Computed values

Li2TlGaTe4 (I-4) (+2% uniaxial strain along [001]) was studied in PET-OMat-S (machine-learned potential), where its atomic volume equals 33.2 A^3/atom.
orthorhombic Y$_{2}$Rh$_{4}$Ga$_{3}$BC$_{2}$ (#38) was studied in DFT-r2SCAN, where its atomic volume equals 15.8 A^3/atom.
InAlGa2Sb4 (Amm2) was studied in DFT-r2SCAN, where its atomic volume equals 30.5 A^3/atom.
tetragonal BaPtSn$_{3}$ (#107) was studied in DFT-PBEsol, where its atomic volume equals 26.4 A^3/atom.
rhombohedral LaNiAl$_{4}$Ge$_{2}$ (#166) (+1% biaxial strain in the (0001) plane) was studied in DFT-HSE06, where its atomic volume equals 19.7 A^3/atom.
In the lab, InNbO4 (P2/c) shows a volume of 11.96 Å³/atom (diffraction). Within DFT-r2SCAN, monoclinic InNbO$_{4}$ (#12) is found to have an atomic volume of 14.3 A^3/atom.
Within DFT-r2SCAN, tetragonal TiTa$_{3}$Nb$_{4}$ (#123) is found to have an atomic volume of 17.9 A^3/atom.
tetragonal LiNaO (#129) was studied in SevenNet-l3i5+D3(BJ) (machine-learned potential), where its atomic volume equals 11.8 A^3/atom.